{"compound": "TiReSSe3", "space_group": "P3m1", "method": "r2SCAN+D3(BJ)", "remark": "without LO-TO splitting", "highest phonon wavenumber at q = 0 (without LO–TO splitting) [cm^-1]": 390}
{"compound": "MoPd4", "space_group": "I4/m", "method": "MEAM (force field)", "remark": "without LO-TO splitting", "highest phonon wavenumber at q = 0 (without LO–TO splitting) [cm^-1]": 224}
{"compound": "Pb5SSe3Te", "space_group": "R3m, #160", "method": "DFT-PBEsol", "remark": "without LO-TO splitting", "highest phonon wavenumber at q = 0 (without LO–TO splitting) [cm^-1]": 198}
{"compound": "Sn2Cs2PSb", "space_group": "P3m1, #156", "method": "MACE-MPA-0 (machine-learned potential)", "remark": "without LO-TO splitting", "highest phonon wavenumber at q = 0 (without LO–TO splitting) [cm^-1]": 230}
{"compound": "RbCa2Cl5", "space_group": "Immm", "method": "DFT-r2SCAN", "remark": "without LO-TO splitting", "highest phonon wavenumber at q = 0 (without LO–TO splitting) [cm^-1]": 256}
{"compound": "BiGa3SeTe5", "space_group": "Cm, #8", "system": "on the lattice of BiSb3SeTe5", "method": "r2SCAN+rVV10", "remark": "without LO-TO splitting", "highest phonon wavenumber at q = 0 (without LO–TO splitting) [cm^-1]": 222}
{"compound": "YLi2RbCl6", "space_group": "R-3, #148", "system": "at 2 GPa", "method": "DFT-PBEsol", "remark": "without LO-TO splitting", "highest phonon wavenumber at q = 0 (without LO–TO splitting) [cm^-1]": 346}
{"compound": "IrN2", "space_group": "P21/c", "system": "-2.4% uniaxial strain along [010]", "method": "DFT-r2SCAN", "remark": "without LO-TO splitting", "highest phonon wavenumber at q = 0 (without LO–TO splitting) [cm^-1]": 896}
{"compound": "Al2In3N3As2", "space_group": "R3m, #160", "method": "DFT-PBEsol", "remark": "without LO-TO splitting", "highest phonon wavenumber at q = 0 (without LO–TO splitting) [cm^-1]": 643}
{"compound": "8H-SiC", "system": "+1.5% uniaxial strain along [0001]", "method": "DFT-r2SCAN", "remark": "without LO-TO splitting", "highest phonon wavenumber at q = 0 (without LO–TO splitting) [cm^-1]": 938, "experimental value": "unstrained SiC (3C (zinc blende), F-43m): highest zone-centre phonon 797.5 cm⁻¹ (292 K, FTIR reflectance)"}
{"compound": "Al3In2As4Sb", "space_group": "Cm, #8", "method": "DFT-PBEsol", "remark": "without LO-TO splitting", "highest phonon wavenumber at q = 0 (without LO–TO splitting) [cm^-1]": 345}
{"compound": "CaLaCu2As2", "space_group": "P-3m1", "system": "on the lattice of CaLaPd2As2", "method": "SevenNet-0 (machine-learned potential)", "remark": "without LO-TO splitting", "highest phonon wavenumber at q = 0 (without LO–TO splitting) [cm^-1]": 139}
{"compound": "SnKH", "space_group": "Ama2, #40", "system": "-3% biaxial strain in the (001) plane, other dimensions held", "method": "DFT-PBEsol", "remark": "without LO-TO splitting", "highest phonon wavenumber at q = 0 (without LO–TO splitting) [cm^-1]": 1493}
{"compound": "AlNiP", "space_group": "P-6m2", "system": "on the lattice of MgNiP", "method": "SevenNet-0 (machine-learned potential)", "remark": "without LO-TO splitting", "highest phonon wavenumber at q = 0 (without LO–TO splitting) [cm^-1]": 379}
{"compound": "C3IN", "space_group": "P2_1/m, #11", "method": "r2SCAN+D3(BJ)", "remark": "without LO-TO splitting", "highest phonon wavenumber at q = 0 (without LO–TO splitting) [cm^-1]": 2290}
{"compound": "In3TaS4", "space_group": "I-43m", "method": "PET-OMat-S (machine-learned potential)", "remark": "without LO-TO splitting", "highest phonon wavenumber at q = 0 (without LO–TO splitting) [cm^-1]": 411}
{"compound": "As2S2Se", "space_group": "R-3m, #166", "method": "DFT (LDA)", "remark": "without LO-TO splitting", "highest phonon wavenumber at q = 0 (without LO–TO splitting) [cm^-1]": 321}
{"compound": "ordered In0.25Ga0.75P", "space_group": "Pm, #6", "system": "at 6 GPa", "method": "DFT-PBEsol", "remark": "without LO-TO splitting", "highest phonon wavenumber at q = 0 (without LO–TO splitting) [cm^-1]": 413}
{"compound": "Mg3BeSe4", "space_group": "I-42m, #121", "method": "DFT-r2SCAN", "remark": "without LO-TO splitting", "highest phonon wavenumber at q = 0 (without LO–TO splitting) [cm^-1]": 451}
{"compound": "ordered CdS0.4Se0.6", "space_group": "I-4m2, #119", "method": "DFT-r2SCAN", "remark": "without LO-TO splitting", "highest phonon wavenumber at q = 0 (without LO–TO splitting) [cm^-1]": 276}
{"compound": "hexagonal LiO", "system": "-0.5% uniaxial strain along [11-20]", "method": "DFT-PBEsol", "remark": "without LO-TO splitting", "highest phonon wavenumber at q = 0 (without LO–TO splitting) [cm^-1]": 829, "experimental value": "unstrained LiO (P63/mmc): highest zone-centre phonon 788 cm⁻¹ (powder, Raman)"}
{"compound": "Cu2BaSe2", "space_group": "P-3m1, #164", "system": "on the lattice of SrCu2Se2", "method": "GAM", "remark": "without LO-TO splitting", "highest phonon wavenumber at q = 0 (without LO–TO splitting) [cm^-1]": 178}
{"compound": "In2ZnLaAl", "space_group": "I-4m2, #119", "method": "PET-MAD-S 1.6 (machine-learned potential)", "remark": "without LO-TO splitting", "highest phonon wavenumber at q = 0 (without LO–TO splitting) [cm^-1]": 254}
{"compound": "h-BN", "system": "+3.6% shear strain between [11-20] and [0001]", "method": "DFT (LDA)", "remark": "doubtful: differences from other cells or methods may come from unequal k-meshes, smearings or other settings; without LO-TO splitting", "highest phonon wavenumber at q = 0 (without LO–TO splitting) [cm^-1]": 1378, "experimental value": "unstrained BN (hexagonal, AA' stacking, P63/mmc): highest zone-centre phonon 1366 cm⁻¹ (Raman spectroscopy)"}